Compound; Symmetry; Case; Theory; Remark; Result; observed
LuCoPO; P4/nmm; -1.5% biaxial strain in the (001) plane; r2SCAN; -; εzz (z normal to the (001) plane) 1.428 %; -
hafnium lead oxide HfPbO₄; No. 113; in the unit cell of HfSnO₄; HSE06+BSE; -; index of refraction at 589 nm (excitons included) 2.257; -
zirconium aluminum germanide ZrAl₂Ge; No. 139; -; PBEsol; -; bulk modulus B0 113 GPa; -
Fe5Ga; C2/m; +2.4% uniaxial strain along [010], other dimensions held; HSE06; -; calculated Eg 0.00 eV; -
hexagonal ZnTe; No. 186; -; LAK; -; calculated Eg 2.08 eV; ZnTe (P63mc): band gap = 2.3 eV (nanostructure, micro-photoluminescence of single nanowires at room temperature)
Ni-Cu-Al compound NiCuAl; No. 63; ε_biax = -2.4% in the (010) plane; vdW-DF3-opt1; -; volume 11.3 A^3/atom; -
In₄NSb₃; No. 156; -; HSE06; -; volume 29.8 A^3/atom; -
Nb2Cr3Co; R-3m; -; r2SCAN; -; ΔHf 0.13 eV per atom; -
Sr₂TlInBr₂Cl₄; No. 1; -; PBEsol; doubtful; electron effective mass m* 0.90 m₀; -
Pt-Rh-Li-Au compound Pt₄Rh₆LiAu; No. 139; -; TM; -; electronic DOS in a window of about ±0.4 eV centered on the Fermi energy 1.359 states/eV per atom; -
sodium cadmium aluminum sulfide NaCd₂AlS₄; No. 121; -; HSE06; -; electron effective mass m* 0.23 m₀; -
ZnTlAs₃O₆; No. 146; -; r2SCAN; -; lowest zone-center optical phonon frequency (negative if imaginary) 37.09 cm-1; -
Mg₅S₂SeTe₂; No. 160; -; r²SCAN+D3(BJ)-ATM; -; volume 27.2 A^3/atom; -
CaPbHf2O6; Imm2; -; PBEsol; -; electron effective mass m* 0.51 m₀; -
potassium cadmium phosphide K₄CdP₂; No. 166; -; HSE06; -; calculated Eg 1.49 eV; -
FeCo4; R-3m; -; LDA; doubtful: it includes the strain energy of another functional's geometry; ΔHf 0.10 eV per atom; -
ZnSiO₃ ilmenite; -; -; HSE06; -; calculated Eg 5.93 eV; -
barium calcium telluride BaCa₄Te₅; No. 12; -; HSE06; -; calculated lowest direct bandgap 2.743 eV; -
beta-BeO; -; ε_biax = -2% in the (110) plane; HSE06; -; calculated lowest direct bandgap 9.331 eV; unstrained BeO (P63mc): band gap = 10.5 eV
cesium gold silver arsenide Cs₄AuAgAs₂; No. 12; -; GW (G₀W₀@r²SCAN); -; calculated Eg 1.74 eV; -
cesium sodium bismuth fluoride CsNa₂BiF₆; No. 146; -; r²SCAN+rVV10; -; calculated Eg 5.36 eV; -
AlB2-type ZrB₂; -; -; SCAN; -; electronic DOS in a window of about ±0.2 eV centered on the Fermi energy 0.105 states/eV per atom; -
Ag₂MgGeSe₂Te₂; No. 5; in the unit cell of Ag₂CdGeSe₂Te₂; PBEsol; -; lowest zone-center optical phonon frequency (negative if imaginary) 31.47 cm-1; -
magnesium iridium palladium germanide Mg₄IrPdGe₂; No. 187; -; r²SCAN+SOC; -; calculated Eg 0.00 eV; -
Pd-Ag compound PdAg; No. 70; -; LDA; -; electronic DOS in a window of about ±0.4 eV centered on the Fermi energy 0.631 states/eV per atom; -
NaZrS2; R-3m; -; OFR2; -; volume 19.3 A^3/atom; -
barium calcium vanadium oxide Ba₂CaV₂O₈; No. 166; -; PBEsol; doubtful; harmonic average of the effective mass of holes over crystal directions 2.968 m₀; -
GeO; P4/nmm; -; optB88-vdW; -; frequency of the highest optical mode at Γ in the computed cell 524.9 cm-1; -
Be4SeO3; P-43m; -; r2SCAN; -; "frequency of the highest optical mode at Γ in the computed cell 961.1 cm-1; mixing energy relative to BeSe and BeO in the F-43m structure 456.5 meV atom⁻¹"; -
hafnium zinc nitride Hf₃ZnN; No. 221; -; HSE06; -; calculated Eg 0.00 eV; -
Al₃GaP₂Sb₂; No. 5; -; HSE06; -; calculated Eg 1.79 eV; -
In2S3; I41md; -; WC; doubtful: it includes the strain energy of another functional's geometry; ΔHf -0.52 eV per atom; In2S3 (I41/amd): formation enthalpy = -355.8 kJ/mol (298 K)